Calculated properties

When the (110) surface of IrCu (space group P4/nmm) (7.7 Å film) is calculated with HSE06, the work function φ is 5.10 eV. We ran PBEsol on silver on the palladium site (Ag_Pd) in hexagonal BaPd2Al3 (space group P6/mmm, No. 191) (1 in 12) and found that its substitutional energy is 1.05 eV. We ran r²SCAN+D3(BJ) on hafnium on the gallium site (Hf_Ga) (site 1 of 2) in hexagonal GaSe (gallium(II) selenide) (space group P-6m2, No. 187) (1 in 16) and found that its computed maximum gap around the Fermi energy is 0.930 eV and its computed energy separation between the highest filled and lowest empty states is 0.000 eV. When undoped GaSe (P-6m2) is measured, the band gap is 2.0 eV (300 K). When Nb2SnReSe8 (space group Cm) is calculated with TASK, the average DOS within approximately ±0.4 eV of the Fermi level is 0.327 states/eV per atom.